Calculated properties

r2SCAN gives monoclinic Ga₂S₃ a lattice parameter along the a axis of 11.23 Å, a b lattice parameter of 6.449 Å, a c of 7.057 Å, a calculated density of 3.574 g cm⁻³, a nearest-neighbor distance averaged over all atoms of 2.247 Å and a cell angle beta (conventional cell) of 121.1 deg. Experiment gives it a = 11.121, b = 6.409, c = 7.012 Å (powder, synchrotron X-ray diffraction, on the paper's own axes) and a density of 3.65 g/cm³ (298 K).
r2SCAN gives CaPt₃Cu₂ (P6/mmm) a lattice parameter along the a axis of 5.353 Å and a c of 4.087 Å.
PBEsol predicts that MgHg₃Te₄(112̄0) (R3m) (film thickness 9.2 Å) has an IP of 5.1 eV.
PBEsol gives Al₂AsSb (R3̄m) a lattice parameter along the a axis of 3.773 Å, a c of 19.91 Å, a calculated density of 5.085 g cm⁻³, a nearest-neighbor distance averaged over all atoms of 2.682 Å and a minimum nearest-neighbour distance of 2.621 Å.
r2SCAN+SOC gives Ti₄Ru(112̄0) (R3̄m) (film thickness 6.6 Å) a workfunction of 4.3 eV.
r2SCAN predicts that Sr2RhPtN (P4/mmm) has a lattice parameter along the a axis of 5.345 Å and a c of 3.730 Å.
PBEsol0 predicts that In₆Al₂P₅Sb₃ (Pm) has a calculated largest spacing between adjacent energy levels near the Fermi level of 0.922 eV and a calculated gap between the highest occupied and lowest unoccupied levels of 0.922 eV.
r2SCAN gives a gallium atom occupying an iron lattice site (Ga_Fe) in Cs₄FeO₃ (P1̄) (1 out of 4) a calculated largest spacing between adjacent energy levels near the Fermi level of 0.803 eV and a calculated gap between the highest occupied and lowest unoccupied levels of 0.803 eV.
r2SCAN gives a cadmium atom occupying an indium lattice site (Cd_In) in Bi2Te3-type In₂Te₃ (1 out of 14) (remark: doubtful: it includes the strain energy of another functional's geometry) an energy of substitution of 0.5 eV.
r2SCAN+SOC gives Hf₂ZrIrAu₂Al₃ (Amm2) a formation energy per atom of -0.9 eV atom⁻¹.
r2SCAN predicts that a neutral palladium-site vacancy (V_Pd) (5-fold site) in Sr₂Pd₃AgBi₄ (P4̄m2) (pure-element reservoirs, 30-atom supercell) has a formation enthalpy of 0.7 eV.
PBEsol+DMFT predicts that the (100) surface of MnZrS3 (P21/m) (13.9 Å film) has a largest persistent d-electron local moment in the paramagnet of 4.456 μB and a max. d-shell μ_inst of 4.506 μB.
LDA predicts that Ta₂Si(100) (Pnma) (film thickness 16.8 Å) (remark: doubtful: it includes the strain energy of another functional's geometry) has a specific surface energy of 3.5 J m-2.
r2SCAN gives MnZn₂N₃(100) (Cmc2₁) (film thickness 4.7 Å) (remark: not the ground state) a conduction band minimum below the vacuum level of 4.1 eV.
r2SCAN gives a neutral Al vacancy (6-fold site) in Sr5Al5Sn (P-6m2) (44-atom cell) a D(E) averaged from about 0.4 eV below to about 0.4 eV above E_F of 0.328 states/eV per atom.
PBEsol predicts that a neutral Mn-on-Te antisite in CuMnTe2 (P-4m2) (32-atom cell, from the pure elements) has a formation enthalpy of 2.8 eV.